formula	space group	case	theory	remark	mean atomic volume [Å3/atom]	experiment
W2Ti2N3	No. 139	-	PBEsol	-	10.5	-
Sn2HfSe6	No. 12	-	r2SCAN+rVV10	-	26.2	-
GaCd2NaSeS3	No. 8	-	PBEsol	-	24.6	-
AlBN2	No. 115	under an applied pressure of 5 GPa	PET-OMat-S (machine-learned potential)	-	8.0	-
B1 InSe	-	under biaxial strain of +2.25% in the (001) plane	vdW-DF3-opt2	doubtful: the k-mesh, or the interpolation on it, may be too coarse	25.7	-
Sr4Ba	No. 166	-	r2SCAN	-	57.4	-
AgSrO2	No. 123	-	r2SCAN	-	14.8	-
ZnSiF6	No. 225	-	HSE06	-	12.9	-
GaS	No. 160	-	r2SCAN+D3(BJ)	-	21.4	GaS (P63/mmc): volume 21.57 Å³/atom (diffraction)
GeSi5	No. 156	-	GFN1-xTB (tight binding)	-	22.3	-
NaSe	No. 194	-	r2SCAN	-	25.3	-
Ta2Si3C4Ge	No. 119	-	PBEsol	-	13.5	-
AgTiHf	No. 129	-	PBEsol	-	18.2	-
Y2O2Se	No. 164	uniaxial strain ε = -1% along [11-20]	r2SCAN	-	17.2	-
BiMgRb	No. 129	under biaxial strain of -1.5% in the (110) plane	LDA	-	32.6	-
HgZn4Te5	R3m	-1.5% uniaxial strain along [1-100]	MACE-MPA-0 (machine-learned potential)	-	31.0	-